## rhombohedral YFe3 (No. 166)
rVV10 results
spin moment of yttrium: 0.27 μ_B
spin moment of iron: 2.11 μ_B
measured: ordered moment 1.77 μB (polycrystal, for Fe, 2 K, mean over Fe sites)